[r2SCAN] Zr8C3N2 (C2/m): mean atomic volume = 15.7 Å3/atom
[r²SCAN+D4] orthorhombic As1 La1 Te1 (Pnma, no. 62): mean atomic volume = 28.6 Å3/atom [measured: volume 28.05 Å³/atom (153 K, diffraction)]
[r2SCAN] Mn3Pt12Ga (Im-3m): mean atomic volume = 14.9 Å3/atom
[vdW-DF-cx] BaBiSb (P21/m): mean atomic volume = 34.8 Å3/atom
[r2SCAN] rhombohedral K2 O32 Ta15 (R3̄, no. 148): mean atomic volume = 12.8 Å3/atom
[r2SCAN] orthorhombic Ga2 Mg5 (Ibam, no. 72): mean atomic volume = 20.1 Å3/atom [measured: volume 20.68 Å³/atom (diffraction)]
[r2SCAN] orthorhombic Ge1 Sr4 Zn3 (Pmm2, no. 25): mean atomic volume = 30.9 Å3/atom
[r²SCAN+rVV10] tetragonal ordered Rb₀.₅Na₀.₅TaO₃ (P4/mmm, no. 123): mean atomic volume = 12.6 Å3/atom
[r2SCAN] tetragonal Ni1 Sb2 Sm1 (P4/nmm, no. 129): mean atomic volume = 23.0 Å3/atom
[r²SCAN+rVV10] monoclinic Cl3 Nd1 Sc1 (C2/m, no. 12): mean atomic volume = 25.6 Å3/atom
[r2SCAN] trigonal Cr1 O6 Re1 Sr1 (P312, no. 149): mean atomic volume = 13.5 Å3/atom
[r²SCAN+rVV10] orthorhombic F1 N3 O2 S1 (P2₁2₁2₁, no. 19): mean atomic volume = 14.3 Å3/atom